Computed values

When triclinic Ca4 Fe1 Ni11 O16 [P-1, #2] is calculated with r²SCAN+U, the bulk modulus is 173 GPa.

We ran DFT-r2SCAN on monoclinic Hf2 Li4 N5 Sc1 [P2₁/m, #11] and found that its volume is 10.1 Å³ per atom.

We ran DFT-r2SCAN on CsCl-type TiCo (211) and found that its work function is 3.67 eV.

We ran DFT-r2SCAN on Sn2(CN2)3 [R-3c] and found that its computed band gap is 1.97 eV.

We ran DFT-HSE06 on monoclinic P1 S1 Se2 Zn1 [C2/m, #12] and found that its volume is 24.8 Å³ per atom.

Experiment gives B6 Nd1 (Pm-3m) a formation enthalpy of -327 kJ/mol (at 298 K). We ran DFT-r2SCAN on cubic B6 Nd1 [Pm-3m, #221] and found that its formation energy is -0.55 eV per atom.

We ran r²SCAN+rVV10 on trigonal C9 Ge1 Si8 [P31m, #157] and found that its volume is 10.5 Å³ per atom.

When monoclinic Ag2 Gd1 Ir2 Li1 O24 S6 (010) [Cc, #9] is calculated with DFT-r2SCAN, the work function is 6.99 eV.

When monoclinic Bi1 Cl4 Cu1 [P2₁/c, #14] is calculated with DFT-r2SCAN, the shear modulus is 4 GPa and the Young's modulus is 12 GPa.

When orthorhombic B4 Cr3 (101) [Immm, #71] is calculated with DFT-r2SCAN, the surface energy is 2.61 J/m².

When rhombohedral C2 Ta1 W1 [R-3m, #166] is calculated with DFT-r2SCAN, the net magnetic moment is 0.00 μB per atom.

We ran DFT-r2SCAN on orthorhombic Au10 Ba7 Mg2 [Immm, #71] and found that its net magnetic moment is 0.00 μB per atom.

We ran r²SCAN+U on monoclinic Ag2 Co1 Ge1 O4 [Pc, #7] and found that its density is 6.18 g/cm³ and its energy above competing phases is 78 meV/atom.

When Sc17GaTe9S18 [Imm2] is calculated with HSEsol, the computed band gap is 1.22 eV.

When tetragonal Cd1 Mg12 Tc1 Te16 Zn2 [I-42m, #121] is calculated with r²SCAN+rVV10 (remark: the magnetic order is undecided), the net magnetic moment is 0.16 μB per atom.

When orthorhombic Bi2 La4 Mg1 O4 [Cmce, #64] is calculated with HSE06 with spin-orbit coupling, the computed band gap is 0.24 eV.

When trigonal As1 Hf7 Sc6 Te31 Ti3 [P3m1, #156] is calculated with DFT-r2SCAN, the density is 6.38 g/cm³, the energy above competing phases is 56 meV/atom, the cohesive energy is 4.24 eV/atom and the states at Fermi level is 0.30 per eV per atom.

We ran DFT-r2SCAN on Cu5Hg2BeGe2Te10 [C2] and found that its volume is 27.6 Å³ per atom.

As measured, SrMnO3 (P63/mmc) has a volume of 11.64 Å³/atom (diffraction). We ran r²SCAN+U on SrMnO3 [Pm-3m] and found that its volume is 11.0 Å³ per atom.

When orthorhombic B1 O1 Ti2 [Cmcm, #63] is calculated with DFT-r2SCAN, the density is 5.09 g/cm³, the energy above competing phases is 32 meV/atom, the cohesive energy is 6.43 eV/atom and the states at Fermi level is 0.39 per eV per atom.

When monoclinic O7 Sn1 Ta1 W1 [P2₁/m, #11] is calculated with DFT-r2SCAN, the volume is 13.1 Å³ per atom.

When tetragonal Na1 Pr1 Te2 [I4/mcm, #140] is calculated with r²SCAN+rVV10, the density is 5.95 g/cm³ and the energy above competing phases is 253 meV/atom.

In experiments on Ca1 F6 Si1 (tetragonal), the formation enthalpy is -2824 kJ/mol (298.15 K). When rhombohedral Ca1 F6 Si1 [R-3, #148] is calculated with PBE0, the formation energy is -3.68 eV per atom.

When monoclinic Se13 Ta10 Te5 [Cm, #8] is calculated with r²SCAN+rVV10, for its lowest face, the surface energy is 0.39 J/m² and the work function is 4.86 eV.